{"formula": "Ge3Si", "sg": "#186", "xc": "GFN1-xTB (tight binding)", "remark": "doubtful: the gap is so narrow that the bands may be crossed or inverted", "theoretical E_g (direct) [eV]": 0.445}
{"formula": "gamma-TaNO", "case": "shear strain of +2.25% between the [001] and [010] directions", "expt.": "unstrained TaNO (C2/m): smallest direct gap 2.59 eV (powder, optical)", "xc": "PBE0@PBE", "theoretical E_g (direct) [eV]": 4.410}
{"formula": "SnHfO4", "sg": "#113", "xc": "HSEsol", "theoretical E_g (direct) [eV]": 4.261}
{"formula": "BiTeCl (bismuth tellurochloride)", "sg": "#186", "case": "+2% (0001) biaxial strain", "expt.": "unstrained BiTeCl (polar hexagonal layered, P63mc): band gap 0.7 eV (optical spectroscopy)", "xc": "r2SCAN+rVV10", "theoretical E_g (direct) [eV]": 1.337}
{"formula": "HfZrO4", "sg": "P-4m2", "xc": "r²SCAN", "theoretical E_g (direct) [eV]": 4.883}
{"formula": "MoW3S6Se2", "sg": "#8", "case": "under uniaxial strain of -0.8% in the [001] direction", "xc": "GFN1-xTB (tight binding)", "theoretical E_g (direct) [eV]": 1.850}
{"formula": "Sn2SeTe", "sg": "#38", "case": "+3% (001) biaxial strain", "xc": "PBE0", "remark": "doubtful", "theoretical E_g (direct) [eV]": 1.408}
{"formula": "BiSb3Te6", "sg": "R3m", "case": "-1.5% biaxial strain in the (0001) plane", "expt.": "unstrained BiSb3Te6 (alloy, R-3m): band gap 0.17 eV (FTIR absorption edge)", "xc": "PBE+D3(BJ)", "remark": "doubtful: the gap is so narrow that the bands may be crossed or inverted", "theoretical E_g (direct) [eV]": 0.047}
{"formula": "HfSn2TiO8", "sg": "#12", "xc": "r2SCAN0", "theoretical E_g (direct) [eV]": 4.898}
{"formula": "InGa2Al2P5", "sg": "#44", "case": "-3.6% biaxial strain in (010), no Poisson relaxation", "xc": "HSE06", "theoretical E_g (direct) [eV]": 1.783}
{"formula": "CaSnO2", "sg": "#160", "xc": "GW (G0W0@PBE)", "theoretical E_g (direct) [eV]": 3.194}
{"formula": "LiBiO3", "sg": "R3c", "expt.": "LiBiO3 (Pccn): band gap 1.63 eV", "xc": "PBE0@PBE", "theoretical E_g (direct) [eV]": 2.641}
{"formula": "GeSi3", "sg": "#12", "case": "pressurized to 1 GPa", "xc": "PBEsol", "theoretical E_g (direct) [eV]": 0.756}
{"formula": "W2Mo2S5Se3", "sg": "#6", "case": "under uniaxial strain of -2.4% in the [100] direction", "xc": "HSE06@PBE", "theoretical E_g (direct) [eV]": 1.651}
{"formula": "Cd4S3Te", "sg": "#156", "case": "-3.6% (0001) biaxial strain", "xc": "PBEsol0", "theoretical E_g (direct) [eV]": 0.766}
{"formula": "2H β-gallium selenide", "expt.": "smallest direct gap 1.97 eV (powder, diffuse reflectance)", "xc": "GW (G0W0@PBEsol)", "theoretical E_g (direct) [eV]": 1.728}
{"formula": "LuGaYN3", "sg": "Imm2", "case": "at 12 GPa", "xc": "HSE06@PBE", "theoretical E_g (direct) [eV]": 2.937}
{"formula": "cubic cesium tin iodide", "xc": "HSE06@PBE", "theoretical E_g (direct) [eV]": 0.621}
{"formula": "Sn4S2SeTe", "sg": "#6", "case": "+0.5% (100) biaxial strain", "xc": "PBE0@PBE", "theoretical E_g (direct) [eV]": 1.798}
{"formula": "Ga3PAs2", "sg": "#156", "xc": "r²SCAN", "theoretical E_g (direct) [eV]": 1.286}
{"formula": "ZnGeO2", "sg": "#36", "case": "with the lattice vectors of SnGeO2", "xc": "LDA", "theoretical E_g (direct) [eV]": 1.618}
{"formula": "LaScO3 (lanthanum scandate)", "sg": "#156", "expt.": "LaScO3 (Pnma): band gap 6.0 eV (onset of optical conductivity)", "xc": "GW (G0W0@PBE)", "theoretical E_g (direct) [eV]": 5.513}
{"formula": "Ga3As2Sb", "sg": "#119", "xc": "B3LYP", "theoretical E_g (direct) [eV]": 1.043}
{"formula": "I-AuBr", "sg": "I41/amd", "case": "-1.5% biaxial strain in the (001) plane", "xc": "optB88-vdW", "theoretical E_g (direct) [eV]": 1.725}
{"formula": "ScInN2", "sg": "#12", "xc": "PBE", "theoretical E_g (direct) [eV]": 1.456}
{"formula": "GeZnSSe", "sg": "#187", "case": "pressurized to 3 GPa", "xc": "HSE06@PBE", "theoretical E_g (direct) [eV]": 0.952}
{"formula": "Sr3Ga2O5Cl2", "sg": "#139", "xc": "LDA", "theoretical E_g (direct) [eV]": 2.721}
{"formula": "Sr2Hf2O5Te", "sg": "I422", "xc": "rev-vdW-DF2", "theoretical E_g (direct) [eV]": 1.802}
{"formula": "GeSi2C3", "sg": "#186", "xc": "HSE06", "theoretical E_g (direct) [eV]": 4.250}
{"formula": "Sr2HfSnO6", "sg": "P4/mmm", "case": "at 7.5 GPa", "xc": "PBEsol", "theoretical E_g (direct) [eV]": 3.493}
{"formula": "InSc2N3", "sg": "Immm", "case": "on the lattice of BiSc2N3", "xc": "LDA", "theoretical E_g (direct) [eV]": 1.230}
{"formula": "wurtzite ZnS", "sg": "P63mc", "case": "-1% biaxial strain in the (0001) plane", "expt.": "unstrained ZnS (2H, P63mc): band gap 3.91 eV (2 K, gap at Gamma)", "xc": "SCAN", "theoretical E_g (direct) [eV]": 2.785}